Zn5HgSe2Te4 [P3m1, trigonal]; Stillinger-Weber (force field); Voigt–Reuss–Hill shear modulus 23.85 GPa; Hill Young's modulus EH 63.45 GPa; elastic tensor component C11 93.74 GPa; elastic tensor component C12 47.98 GPa; elastic tensor component C13 43.59 GPa; elastic tensor component C33 101.9 GPa
EuIn2Si2 [P4mm], -2.4% uniaxial strain along [001]; GGA-PBEsol; mean atomic volume 26.9 Å³ per atom
AlSb [Cmcm]; GGA-PBEsol; mean atomic volume 22.5 Å³ per atom [observed: AlSb (F-43m): volume 28.86 Å³/atom (diffraction)]
WTiO4 [Cmmm, orthorhombic], ε_[001] = -2.4%, uniaxial; PET-OMat-S (machine-learned potential) (remark: doubtful: it relaxed to a cell whose proportions differ from the given one's by over 8%); mean atomic volume 11.5 Å³ per atom
MgNi3O4 [R-3m], at 1.5 GPa; rigid-ion Morse (force field); mean atomic volume 9.2 Å³ per atom
InGaAsSb [Pmm2]; LDA; formation enthalpy -0.16 eV atom⁻¹
ordered Ga0.625Al0.375Te [P3m1, trigonal]; LDA; mean atomic volume 29.0 Å³ per atom
ordered Sn1.5Ge0.5SiN4 [Pm, monoclinic], (001) plane strained biaxially by +2.4%; HSE06@PBE; theoretical minimum direct energy gap 2.423 eV
SrAl2PbO6 [P4/mmm, tetragonal], pressure: 12 GPa; PW91; density of states within about 0.2 eV of the Fermi energy 0.534 states/eV per atom
CuRh2Se4 [Fd-3m], at 5 GPa; PET-OMAD-S (machine-learned potential); mean atomic volume 18.2 Å³ per atom
GaBNSb [R3m, rhombohedral]; rev-vdW-DF2; mean atomic volume 15.4 Å³ per atom
ordered W0.5Mo0.5O3 [Imma, orthorhombic]; optB86b-vdW+U (remark: doubtful); CBM effective mass 0.25 m₀
Y2InN3 [P-3m1, trigonal], pressure: 10 GPa; GGA-PBEsol; unit-cell edge length a 3.361 angstrom; c lattice constant 7.964 angstrom; density 7.131 g/cm^3; mean NN distance 2.342 angstrom; minimum distance from In to its nearest neighbors 2.331 angstrom; longest In bond length in the first coordination shell 2.331 angstrom
L10 MnPd; GGA-PBE (remark: not the ground state); density 8.826 g/cm^3; mean NN distance 2.711 angstrom; unit-cell edge length a 2.992 angstrom; c lattice constant 3.391 angstrom; avg. NN distance at the Mn site (12 neighbors) 2.805 angstrom [observed: a = 2.877, c = 3.585 Å (diffraction)]
GaAl2As3 [I-4m2, tetragonal], ε_[001] = -1%, uniaxial; GGA-PBEsol; mean strain normal to the load axis 0.333 %
Cu2O [Pn-3m], +1.5% uniaxial strain along [111]; GW (G0W0@PBE) (remark: doubtful: the result may have an error that comes from the set-up or the analysis); theoretical bandgap energy 1.06 eV [observed: unstrained Cu2O (cuprite, Pn-3m): band gap 2.06 eV]